DFT results

La2GeAs (Cmcm) was studied in DFT (r2SCAN), where its incompressibility equals 66 GPa. Within DFT (r2SCAN), Ti₅VC₃ (C2/m, no. 12) is found to have an incompressibility of 203 GPa. ReO3-type ScF₃ was studied in DFT (r2SCAN), where its incompressibility equals 99 GPa. Measurements on it find a bulk modulus of 60 GPa (powder, high-pressure diffraction in silicone oil). Within DFT (r2SCAN), Ti₂CuGa (Fm3̄m, no. 225) is found to have an incompressibility of 139 GPa. Within DFT (r2SCAN), CrIrO₄ (Cmmm, no. 65) is found to have an incompressibility of 257 GPa. Ti2GeC MAX phase (P63/mmc) was studied in DFT (r2SCAN), where its incompressibility equals 166 GPa. Experiment gives Ti2GeC (P63/mmc) a bulk modulus of 211 GPa (298 K, compression). MgCd₂S₃ (Cmc2₁, no. 36) was studied in DFT (r2SCAN), where its incompressibility equals 60 GPa. MgCoSi₂ (Cmcm, no. 63) was studied in DFT (r2SCAN), where its incompressibility equals 117 GPa. NaUN₂ (R3̄m, no. 166) was studied in DFT (r2SCAN), where its incompressibility equals 99 GPa. Sc₄C₂S (R3̄m, no. 166) was studied in DFT (r2SCAN), where its incompressibility equals 98 GPa. Zr₄MoZn₃ (P4/mmm, no. 123) was studied in DFT (r2SCAN), where its incompressibility equals 119 GPa. Within DFT (r2SCAN), Fe₅Ni₄ (I4/mmm, no. 139) is found to have an incompressibility of 189 GPa. Within DFT (r2SCAN), ZnInAsTe (R3m, no. 160) is found to have an incompressibility of 53 GPa. Lu₅Ge₃ (P6₃/mcm, no. 193) was studied in DFT (r2SCAN), where its incompressibility equals 83 GPa. Within DFT (r2SCAN), α-PbBiVO₅ is found to have an incompressibility of 23 GPa. Within r2SCAN+rVV10, trigonal K₃Na(SeO₄)₂ is found to have an incompressibility of 38 GPa. Within DFT (r2SCAN), L12 Ni₃Si is found to have an incompressibility of 241 GPa. Within DFT (r2SCAN), Ba₃V₂O₈ (R3̄m, no. 166) is found to have an incompressibility of 79 GPa. Ti₃Sn (Pm3̄m, no. 221) was studied in DFT (r2SCAN), where its incompressibility equals 109 GPa. Within DFT (r2SCAN), MnAl₃ (I4/mmm, no. 139) is found to have an incompressibility of 80 GPa. Within DFT (r2SCAN), Ti₈N₅ (P4̄m2, no. 115) is found to have an incompressibility of 220 GPa. Within DFT (r2SCAN), Ni2ScSbO6 (R3) is found to have an incompressibility of 192 GPa. YCu₂Al₅ (Immm, no. 71) was studied in DFT (r2SCAN), where its incompressibility equals 102 GPa. Within DFT (r2SCAN), tetragonal TlInTe₂ is found to have an incompressibility of 23 GPa. In the lab, it shows a bulk modulus of 19.4 GPa (tetragonal TlSe-type (B37), powder, high-pressure synchrotron XRD).